[DFT (PBEsol)] MgHg2Te3 (I-4m2), (100) surface, 4.6 Å film: calculated smallest direct gap = 1.523 eV
[HSE06@PBE] t-HfO2, (100) surface, slab thickness = 14.4 Å: calculated smallest direct gap = 5.598 eV; vs measured: bulk HfO2 (monoclinic, P21/c): smallest direct gap = 5.61 eV (powder, 300 K, diffuse reflectance)
[DFT (PBE)] B1 ScN, (001) surface, slab thickness = 6.8 Å: calculated smallest direct gap = 0.196 eV; vs measured: bulk ScN (rock-salt, Fm-3m): smallest direct gap = 2.1 eV
[DFT (PBEsol)] ZrO2 (P42/nmc), (100) surface, 7.2 Å film: calculated smallest direct gap = 3.603 eV; vs measured: ZrO2 (tetragonal, P42/nmc): smallest direct gap = 5.87 eV (film, nanostructure, 5 nm layers in Al2O3 nanolaminate, Al2O3 absorption subtracted, optical transmission and reflection)
[HSE03] As2Se3 (C2/m), sheet, 4L: calculated smallest direct gap = 1.010 eV; vs measured: bulk As2Se3 (phase not stated): smallest direct gap = 2.0 eV (single crystal, 300 K, optical absorption)
[HSE06 hybrid DFT] wurtzite AlP (P6_3mc): calculated smallest direct gap = 3.167 eV; vs measured: AlP (cubic, F-43m): smallest direct gap = 3.6 eV (4.2 K, at Γ point)
[DFT-LDA] GaAl2P3 (Imm2), (010) surface, 17.4 Å film: calculated smallest direct gap = 1.593 eV
[revPBE] AlGaO3, (100) film, roughly 12 angstroms thick, using the ordered phase's crystallographic axes, outermost aluminum atoms replaced by indium: calculated smallest direct gap = 2.392 eV
[revTPSS] AlIn2P2As (P3m1): calculated smallest direct gap = 0.650 eV
[DFT (PBEsol)] Na2HF (P4/mmm), (110) surface, 7.0 Å film: calculated smallest direct gap = 3.925 eV
[HSE06@PBE] InBr3 (C2/m), sheet, 2 layers: calculated smallest direct gap = 3.971 eV
[PBE+D3(BJ)] BiSbSeTe2 (P2_1/m), sheet, 2L: calculated smallest direct gap = 0.502 eV
[DFT (PBEsol)] AlSc2N3 (P-3m1), (10-10) surface, slab thickness = 8.0 Å: calculated smallest direct gap = 0.833 eV
[DFT-LDA] rock-salt InN (Fm-3m) (remark: doubtful: the gap is so narrow that the bands may be crossed or inverted): calculated smallest direct gap = 0.878 eV; vs measured: InN (wurtzite, P63mc): band gap = 0.7 eV (298 K, approximate)
[DFT (PBE)] α-VNaO3, (001) surface, slab thickness = 11.2 Å: calculated smallest direct gap = 2.915 eV; vs measured: bulk VNaO3 (C2/c): band gap = 3.1 eV (powder, 295 K, diffuse reflectance)
[DFT (PBE)] rhombohedral Al4C3: calculated smallest direct gap = 2.030 eV